Computed values

## amorphous InGaZnO4 of low density (5.24 g/cm³), O atom (bonded to 2 In and 2 Zn; 2.57 Å from the defect) at interstitial H (charge -1; as a hydroxyl; nearest metals Ga at 2.4 Å, Zn at 2.5 Å, Ga at 2.6 Å, Zn at 2.6 Å and Zn at 3.0 Å)
LAK on r2SCAN geometries results
remark: such values missed their lab check; a learned potential made the glass; metals trap two of the electrons, and in HSE06 such forms are almost never as stable as charge +1; includes a lasting rearrangement of the glass
¹⁷O quadrupolar coupling constant C_Q: -2.69 MHz

## α-quartz SiO2(10-10) with 7.6 vicinal silanols per nm², etch step (*O)3Si(OH) + HF(g) → (*O)3SiF + H2O(g) (HF replacing OH, with a neighbouring group of the surface as the proton's relay), 1.31 nm² surface cell
r2SCAN+rVV10 results
remark: not checked against measurements
adsorption energy E$_{ads}$ before reaction (negative = exothermic): -0.68 eV
net energy change from isolated reactants to isolated products: -0.02 eV
ΔE$_{rxn}$ from isolated reactants to adsorbed products (before desorption): -0.43 eV
energy required to desorb the volatile reaction product: 0.41 eV

## amorphous HfO$_2$ surface bearing 6.7 OH groups per nm², reaction O-H* + HfCp(NMe2)3 → O-Hf(C5H5)(NMe2)2* + HNMe2 (HfCp(NMe2)3 = (cyclopentadienyl)tris(dimethylamido)hafnium) at a full inhibitor layer of acetylacetone (enol) (bound by Hacac + OH* → C5H7O2* + H2O; 3.3 per nm²), less one molecule per cell,, in-plane cell area 1.19 nm², pressure of the gas 10 Pa
transition-state theory on r2SCAN+rVV10 results
remark: not checked against measurements; a surface atom is drawn up, over an unknown barrier; an unconfirmed saddle; one patch of a glass that a learned potential made; with estimated vibrations
base-10 logarithm of the per-site net rate in s⁻¹ at 150 °C, assuming no competing reactions: -14.7
base-10 logarithm of the per-site net rate in s⁻¹ at 250 °C, assuming no competing reactions: -12.8
base-10 logarithm of the per-site net rate in s⁻¹ at 350 °C, assuming no competing reactions: -11.5

## β-Si$_3$N$_4$(0001) surface with 6.0 NH$_2$ groups and 6.0 NH groups per nm², etch step (*N)2(*NH)SnF + H2O(g) → (*N)2SnF(OH)···*NH2 (H2O adding across the Sn-N back bond (to *NH); Sn in place of the reacting Si atom), 1.50 nm² surface cell
HSE06-D3(BJ)//r2SCAN+rVV10 with a ωB97M-V cluster correction results
remark: not checked against measurements
adsorption energy E$_{ads}$ before reaction (negative = exothermic): -0.46 eV
energy of reaction (infinitely separated reactants to product): -0.80 eV

## OH-terminated 4H-SiC(0001) (one OH per surface Si atom), surface O atom (bonded to H and Si, and to Al of the adsorbate; level with the adsorbate-free surface's top heavy atom; one of 3 alike) beside intact adsorbed AlCl3, adsorbed at an areal density of 1.02/nm²
r2SCAN+rVV10 results
remark: an idealized termination
O–H bond length: 0.98 Å
O–Si bond length: 1.69 Å
substrate–adsorbate bond distance d(O–Al): 2.04 Å

## the reaction Ru(C2H5)Cp(CO)2* + H* → RuCp(CO)2* + C2H6* on Ru(10-15)
r2SCAN+rVV10//rev-vdW-DF2 results
remark: this method puts whole depositions too far uphill
energy of reaction with all species adsorbed separately: -1.37 eV

## dimerized Si(100)-(2×1) surface saturated with one H atom per dimer atom, reaction SiCl4 → SiCl3* + Cl* (opening one of the surface's Si-Si bonds), 1.18 nm² supercell
HSE06-D3(BJ)//r2SCAN+rVV10 results
remark: not checked against measurements; other bonds change too
E(adsorbed products) − E(separated reactants): -0.41 eV

## bond scission of adsorbed MoO$_2$I$_2$ that gives MoOI$_2$* and O* on molybdenum (321)
r2SCAN+rVV10//rev-vdW-DF2 results
remark: the same calculation in rev-vdW-DF2 missed its lab check; it probably has a faster way to split; further bonds break past the saddle
activation energy (E$_a$) relative to the adsorbed reactant state: 0.18 eV
E$_{TS}$ − E(gas-phase reactant): -7.63 eV

## B in place of one Ti atom 4.2 Å below the TiN(100) surface, B moves off-site on relaxation
r2SCAN+rVV10 on rescaled rev-vdW-DF2 geometries results
remark: the same calculation in rev-vdW-DF2 missed its lab check on pure metals; run without spin, though it may be magnetic
ΔE$_{sub}$ (B from BH$_3$(g) − 3/2 H$_2$(g), Ti to Ti(s)): 3.39 eV

## F⁻ + CFBr⁺ ion-pair channel of gas-phase CF$_2$Br under electron impact
CCSD(T)//ωB97X-D3(BJ) results
remark: not checked against measurements
thermodynamic threshold energy at 0 K: 10.46 eV

## baddeleyite (ZrO$_2$), interstitial C ($\mathrm{C_{i}}$), charge -1, spin 1/2, about C1 symmetry, nucleus: Zr with 7 O at 2.13 to 2.33 Å and 1 C at 2.19 Å, 2.19 Å from the atom with the most spin
PBEsol on HSE06 geometries results
remark: this charge is never the stable one; the isotropic part is numerically unsure by about 3 MHz; the isotropic part lacks core polarization
a$_{iso}$(⁹¹Zr): -9.63 MHz

## amorphous ternary oxide containing gallium and zinc in a mole ratio of 1 to 2, O atom (neighbours Ga at 1.85 Å (which has 4 O), Zn at 1.98 Å (4 O), Zn at 2.00 Å (4 O), Zn at 2.31 Å (4 O); 3.37 Å from the defect) at an O vacancy holding one H (charge +1; as H on metal; the missing O was bonded to 2 Ga and 1 Zn; nearest metals Ga at 1.8 Å, Zn at 1.9 Å, Zn at 2.5 Å, Ga at 3.2 Å and Zn at 3.6 Å)
DFT (r2SCAN) results
remark: not checked against measurements; a learned potential made the glass; includes a lasting rearrangement of the glass; without the cell's charged background, about 0.2 eV higher per unit of positive charge; with the core hole its sign may differ
initial-state chemical shift of the O 1s binding energy from its mean in the defect-free film: 0.55 eV
defect-induced initial-state shift in the O 1s binding energy of the same atom: 0.81 eV

## gas-phase dissociative electron attachment e⁻ + SiMe3(NHMe) → SiMe2(NHMe)⁻ + CH3
r2SCAN-D4//ωB97X-D3(BJ) results
remark: not checked against measurements
thermodynamic threshold energy at 0 K: 2.97 eV

## elementary step cyclo[CCH$_2$CH$_2$CHCCHCH$_2$CH]* → cyclo[CCCH$_2$CH$_2$CCHCH$_2$CH]* + H* on the Ir(111) surface
rev-vdW-DF2 results
remark: not checked against measurements
energy of reaction with all species adsorbed separately: -0.29 eV

## hexagonal BeHfSi (No. 194), r²SCAN geometry
HSE06 + Boltzmann transport with a constant mean free path results
remark: the same calculation in r2SCAN missed its lab check; a component's sign depends on the scattering that is assumed
low-field ordinary Hall constant at 295 K for a field applied along the a direction (positive if hole-like): -1.24 ×10⁻¹⁰ m³/C
normal Hall coefficient at 295 K in a weak magnetic field parallel to c (negative for n-type conduction): -24.0 ×10⁻¹⁰ m³/C
directionally averaged low-field Hall coefficient R$_0$ at T = 295 K: -8.82 ×10⁻¹⁰ m³/C

## bond scission of adsorbed SiH$_2$ that gives SiH* and H* on rhodium (111)
harmonic transition-state theory on RPBE//rev-vdW-DF2 results
remark: further bonds break past the saddle
lg(k$_{rev}$/s⁻¹) at 300 °C, site-normalised, unit coverages: 9.1

## T-phase (P4mm) KNbO$_3$ (001) layer between two grounded Ag (001) contacts, 16 cation planes thick, ending in NbO2 below and KO above, fcc Ag strained to fit the film, abrupt single-domain model, polarized toward the top interface
HSE06 band edges on the r2SCAN+rVV10 line-up results
remark: this method missed its lab check; sensitive to the k-mesh; carriers spilled into the film in r2SCAN+rVV10, so barriers and fields reflect a pinned band edge, not the interface
n-type SBH (polarization away from the interface): -0.38 eV
Schottky barrier for electrons Φ$_{Bn}$ (P toward the contact): 0.89 eV
hole injection barrier at the electrode from which the polarization points away: 3.29 eV
hole injection barrier at the electrode to which the polarization points: 2.03 eV

## full-Heusler Ga$_2$IrLi
DFT-PBEsol results
a: 6.014 Å
observed: a = 6.004 Å (diffraction)

## corundum (Al$_2$O$_3$), Gd replacing Al (GdAl), defect charge q = 0, n$_{def}$ = 1 × 10^20 cm^-3, orientation-averaged
HSE06 (partly with r2SCAN force constants) + T-matrix and Boltzmann transport results
remark: the same calculation in r2SCAN missed its lab check; may not be converged in the phonon mesh
phonon thermal conductivity at 300 K with the defect's mass mismatch but unchanged force constants: 27.3 W/(m·K)
LTC at 300 K with the defect modelled solely by changes in interatomic force constants: 29.1 W/(m·K)